First-principles data

When a substitutionally disordered alloy of Ti2.25Ta0.75AlC2 [P63/mmc] is calculated with r2SCAN meta-GGA, the mean atomic volume is 13 Å^3/atom.
When beta-Lu2Si2O7 is calculated with r2SCAN meta-GGA, the mean atomic volume is 13 Å^3/atom. When it is measured, the volume is 12.51 Å³/atom (293 K, diffraction).
We ran r2SCAN+rVV10 on a substitutionally disordered alloy of Pt0.629Po0.371S2 [P-3m1] and found that its mean atomic volume is 22 Å^3/atom.
When TiSnO4 [Cmmm] is calculated with r2SCAN meta-GGA, the mean atomic volume is 11 Å^3/atom.
We ran r2SCAN meta-GGA on a substitutionally disordered alloy of Y5Si1.5In1.5 [P63/mcm] and found that its mean atomic volume is 27 Å^3/atom.
When a substitutionally disordered alloy of Ru0.75Re0.25 [P63/mmc] is calculated with r2SCAN meta-GGA, the mean atomic volume is 14 Å^3/atom.
We ran r2SCAN+U on Cr2SiO4 [Fddd] and found that its mean atomic volume is 11 Å^3/atom. Measurements on it find a volume of 10.89 Å³/atom (diffraction).
When a random alloy of W0.5Cr0.5 [Im-3m] is calculated with r2SCAN meta-GGA, the mean atomic volume is 14 Å^3/atom.
We ran r2SCAN meta-GGA on a substitutionally disordered alloy of Ti3Al0.75In0.25C [Pm-3m] and found that its mean atomic volume is 15 Å^3/atom.
When a random alloy of Zr0.975Ge0.025O2 [P21/c] is calculated with r2SCAN meta-GGA, the mean atomic volume is 12 Å^3/atom.
When Ni3Sn(PO4)4 [Pm] is calculated with r2SCAN+U, the mean atomic volume is 11 Å^3/atom.
We ran r2SCAN+rVV10 on a substitutionally disordered alloy of Mo0.65Zr0.35Se2 [R3m] and found that its mean atomic volume is 22 Å^3/atom.
We ran r2SCAN meta-GGA on Ag2Mn3V3O12 [C2/c] and found that its mean atomic volume is 12 Å^3/atom.
When SnSO4 [Pnma] is calculated with r2SCAN+rVV10, the mean atomic volume is 14 Å^3/atom. In the lab, it shows a volume of 13.87 Å³/atom (diffraction).
We ran r2SCAN meta-GGA on Ca2Hf3O8 [C2/m] and found that its mean atomic volume is 14 Å^3/atom.
When a substitutionally disordered alloy of PbTe0.257Se0.743 [Fm-3m] is calculated with r2SCAN+rVV10, the mean atomic volume is 30 Å^3/atom.
When celestine (SrSO4) is calculated with r2SCAN meta-GGA, the mean atomic volume is 13 Å^3/atom. In the lab, it shows a volume of 12.83 Å³/atom (diffraction).
When CdI2-type TiTe2 is calculated with r2SCAN+rVV10, the mean atomic volume is 27 Å^3/atom. When it is measured, the volume is 26.76 Å³/atom (diffraction).
We ran r2SCAN meta-GGA on SnO2 [Pbcn] and found that its mean atomic volume is 12 Å^3/atom. When SnO2 (P42/mnm) is measured, the volume is 11.91 Å³/atom (diffraction).
When a substitutionally disordered alloy of Y0.25Sc0.75VO4 [I41/a] is calculated with r2SCAN meta-GGA, the mean atomic volume is 11 Å^3/atom.
We ran r2SCAN meta-GGA on Ga7AlO12 [P-1] and found that its mean atomic volume is 10 Å^3/atom.
When a substitutionally disordered alloy of Sc2Te1.875Se1.125 [Fddd] is calculated with r2SCAN+rVV10, the mean atomic volume is 27 Å^3/atom.
When a substitutionally disordered alloy of LaCu0.625Al0.375O3 [R-3c] is calculated with r2SCAN meta-GGA (remark: The cell didn't keep the structure that is given, since the atoms of one kind of site moved 0.09 Å together, so its values are those of a distorted form), the mean atomic volume is 11 Å^3/atom.
We ran r2SCAN+rVV10 on a substitutionally disordered alloy of Mo0.75Pt0.25S2 [R3m] (remark: The cell didn't keep the structure that is given, since its atoms lie 0.32 Å (rms) from their sites, so its values are those of a distorted form) and found that its mean atomic volume is 19 Å^3/atom.